PBE predicts that orthorhombic S2 Se1 Zn3 [C222] (-2.4% uniaxial strain along [010]) has a calculated bandgap of 0.98 eV. r2SCAN+D4 gives monoclinic Cd6 S3 Se2 Te1 [Cm] a calculated bandgap of 0.95 eV. r2SCAN+rVV10 gives orthorhombic I2 Mg1 O2 Pb1 [Pmm2] a calculated bandgap of 0.00 eV. vdW-DF-C09 gives LiLaCdSb2 [Pmmm] (at 5 GPa) a calculated bandgap of 0.00 eV. vdW-DF-C09 gives LiAuCuTl [F-43m] (on the lattice of LiAuCuAl) a calculated bandgap of 0.00 eV. WC predicts that Al4P3As [R3m] (-1% uniaxial strain along [11-20]) has a calculated bandgap of 1.04 eV. r2SCANh predicts that SnHgS2 [Pm] has a calculated bandgap of 0.00 eV. PBE gives rhombohedral In3 O6 Sc1 [R3] a calculated bandgap of 2.22 eV. LDA predicts that trigonal S1 Se1 Sn1 [P3m1] has a calculated bandgap of 0.33 eV. Measurements on S1 Se1 Sn1 (alloy, P-3m1) find a band gap of 1.59 eV (nanostructure, diffuse reflectance). PW91 gives tetragonal Nb1 O4 V1 [P$\bar{4}$2$_1$m] a calculated bandgap of 0.00 eV. HSE06 predicts that monoclinic As1 In2 P1 [Cm] has a calculated bandgap of 0.87 eV. HSE06@PBE predicts that SiO2 [I4/mmm] has a calculated bandgap of 7.19 eV. In experiments on SiO2 (quartz, P3121), the band gap is 9.0 eV (approximate). PBEsol gives half-Heusler yttrium palladium bismuthide (+2% uniaxial strain along [110]) a calculated bandgap of 0.00 eV. In the lab, unstrained YPdBi (F-43m) shows a band gap of 0.1 eV (4.6 K, scanning tunnelling spectroscopy). PBE0@PBE gives monoclinic Cd1 Mg2 Se4 Zn1 [Pm] (-1% uniaxial strain along [100]) a calculated bandgap of 3.17 eV. HSE06@PBE gives hexagonal Ba1 Bi1 Na1 [P$\bar{6}$2m] a calculated bandgap of 0.97 eV. PW91 gives CuPt-ordered InGaP$_2$ (+1% uniaxial strain along [0001]) a calculated bandgap of 0.45 eV. As measured, unstrained InGaP2 (CuPt-ordered, R3m) has a band gap of 1.8 eV (298 K, spontaneously ordered sample, approximate value). PBE0 predicts that monoclinic O5 Pb1 W1 [Pm] has a calculated bandgap of 2.95 eV. PBE predicts that tetragonal Cl4 I1 Na5 [P4/mmm] has a calculated bandgap of 2.85 eV. PBE gives FeAl [Pm-3m] (+1% biaxial strain in the (001) plane) a calculated bandgap of 0.00 eV. As measured, unstrained FeAl (Pm-3m) has a band gap of 0 eV (metallic, no gap). PBE gives rhombohedral Cr1 Ge1 Li2 S6 [R3] a calculated bandgap of 0.00 eV. vdW-DF2 predicts that tetragonal Mg1 O2 Sn1 [P4mm] has a calculated bandgap of 1.70 eV. PBEsol predicts that tetragonal Al1 In4 Sr5 [P4/mmm] (on the lattice of Sr5Cd4Al) has a calculated bandgap of 0.00 eV. GW (G0W0 from LDA) predicts that trigonal Al2 As1 Ga1 P2 [P3m1] (+2% uniaxial strain along [11-20]) has a calculated bandgap of 1.33 eV. HSE06@PBE predicts that Sr2HfSnO6 [P4/m] (-1% biaxial strain in the (001) plane) has a calculated bandgap of 5.55 eV. PBE predicts that HfO2 [Pbca] (+1.6% biaxial strain in the (001) plane) has a calculated bandgap of 3.97 eV. Measurements on HfO2 (phase not stated) find a band gap of 6.0 eV (gate oxide). r2SCAN predicts that triclinic Ge1 Hf1 O8 Pb1 Si1 [P$\bar{1}$] has a calculated bandgap of 1.76 eV. HSE03 predicts that cubic Fe$_3$O$_4$ (iron(II,III) oxide) [F$\bar{4}$3m] has a calculated bandgap of 0.00 eV. PBE0 predicts that trigonal Li2 N2 Sn1 [P$\bar{3}$m1] (+3.38% shear strain between [0001] and [1-100]) has a calculated bandgap of 3.89 eV. PBEsol predicts that monoclinic N4 Si2 Zr1 [Cc] has a calculated bandgap of 1.76 eV. LDA predicts that LaLuTa2O8 [C2] (-2.4% biaxial strain in the (100) plane) has a calculated bandgap of 3.82 eV. WC+SOC gives orthorhombic Cu1 In1 O1 Te1 [Pmm2] a calculated bandgap of 0.00 eV. HSE06 gives trigonal Al2 As1 In1 P4 [P3m1] a calculated bandgap of 0.00 eV.